crystal; space group; case; method; remark; result; measured
InSbSe3; Pnma; -; r2SCAN+rVV10; -; net magnetic moment μ 0.0 μB per atom; -
Ba7GdKO32Sr7; P1; -; r²SCAN; -; bulk modulus K 74 GPa; -
CoGa2Ni12Sb; P4/mmm; -; r²SCAN; -; formation energy -0.2 eV per atom; -
ordered HfGa0.5Al0.5 (111) surface; Amm2; -; r²SCAN; -; surface energy 1.8 J/m2; -
Cu3NdSSe2; Pnma; -; HSE06+D3; 4f levels left out; computed bandgap energy 1.5 eV; -
Hf2Re5WY (311) surface; C222_1; -; r²SCAN; -; surface energy 2.9 J/m2; -
CuMo2NbSe6; P2/m; -; HSE; -; computed bandgap energy 0.8 eV; -
BaGeC; Cmcm; dilute O solute; r²SCAN; -; "ΔH_sol(O on C site) 2.39 eV; C-site substitutional solution enthalpy of O at solute saturation 6.87 eV; volume change per O atom substituting for C 0.5 Å^3"; -
NaCd15Zn16Te31F; Cm; -; a learned potential, on a structure that the potential relaxed and DFT didn't; -; "volume after relaxation with a machine-learning interatomic potential instead of DFT 30.64 Å^3/atom; MLIP formation energy (MLIP-relaxed structure, no DFT relaxation) -0.589 eV per atom; energy relative to competing phases from a machine-learning potential, on a geometry optimized with the potential but not with DFT 45 meV/atom"; -
BiK2S2; P-1; -; HSE; -; computed bandgap energy 2.1 eV; -
CaSnN2; R-3m; start: r²SCAN; G0W0@r2SCAN; -; "min. E_g^dir (G0W0, r2SCAN start) 2.95 eV; E_g,dir − E_g (G0W0 on r2SCAN) 0.00 eV"; band gap = 2.3 eV (UV-vis diffuse reflectance)
Nb2S7Zr; P2_1/m; -; r2SCAN+rVV10; -; formation energy -1.3 eV per atom; -
CaTe; P63/mmc; -; HSE; -; "computed minimum direct energy gap 3.36 eV; computed SOC-corrected band gap 2.06 eV"; CaTe (Fm-3m): optical gap = 4.1 eV
Hf22N16O24SnU; P1; -; r2SCANh; -; formation energy -2.9 eV per atom; -
LaCoGa; Pnma; -; r²SCAN; -; bulk modulus K 59 GPa; -
ordered Mg0.25Zn2.75Ni2Ge; P1; -; r2SCAN+rVV10; -; bulk modulus K 138 GPa; -